Simulation summary

Sn2Ag in Fm-3m, ε_biax = +0.8% in the (111) plane / PET-OMAD-S (machine-learned potential) / volume 25 Å³/atom
Ge4SnC3 in P3m1 / GFN1-xTB (tight binding) / volume 16 Å³/atom
Lu3Zr2N4 in P-3m1 / DFT-PBEsol / volume 14 Å³/atom
Rb2MoF4Br2 in I4/mmm / HISS / volume 25 Å³/atom
PdKNaH2 in I4mm / DFT-PBEsol / volume 18 Å³/atom
Sn3GeO8 in P-4m2 / DFT (r2SCAN) / volume 13 Å³/atom
PdPtAgGa in I4/mmm, +2% biaxial strain in the (001) plane / rev-vdW-DF2 / volume 16 Å³/atom
Si5Se7 in C2/m / DFT-PBEsol / volume 21 Å³/atom
PdPtZr6 in Pm-3 / DFT (LDA) / volume 19 Å³/atom
Sc3NaK2Se6 in Cm / DFT-PBEsol / volume 25 Å³/atom
In2MgCa in Fm-3m / vdW-DF-cx / volume 25 Å³/atom
β-SiC, ε_biax = +1% in the (111) plane / CAM-B3LYP / volume 10 Å³/atom [experiment: unstrained SiC (F-43m): volume 10.35 Å³/atom (diffraction)]
pyrite-type NiAs2 / DFT (r2SCAN) / volume 16 Å³/atom [experiment: volume 16.01 Å³/atom (diffraction)]
V2YLaO8 in I-4m2 / SevenNet-0+D3(BJ) (machine-learned potential) / volume 14 Å³/atom
Hf2PdPt5 in I4/mmm / DFT (r2SCAN) / volume 16 Å³/atom
Ga5In2P7 in I-4m2 / DFT-PBEsol / volume 22 Å³/atom
LiCsSO4 in F-43m / DFT-PBEsol / volume 17 Å³/atom [experiment: LiCsSO4 (Pnma): volume 16.25 Å³/atom (diffraction)]
Y2ZrP3 in I4/mmm, -0.5% biaxial strain in the (001) plane / rev-vdW-DF2 / volume 21 Å³/atom
AlPd2La in R-3m / PET-OMAD-S (machine-learned potential) / volume 20 Å³/atom
CuAg4 in Immm / DFT (r2SCAN) / volume 16 Å³/atom
HfMgO3 in R-3 / DFT (r2SCAN) / volume 11 Å³/atom
Sn2Si in P-3m1 / DFT (r2SCAN) / volume 30 Å³/atom
Mg3HgSe3Te in P3m1 / PBEsol+D3 / volume 28 Å³/atom
AlSb in P63/mmc, +1% biaxial strain in the (0001) plane / DFT (LDA) / volume 23 Å³/atom [experiment: unstrained AlSb (F-43m): volume 28.86 Å³/atom (diffraction)]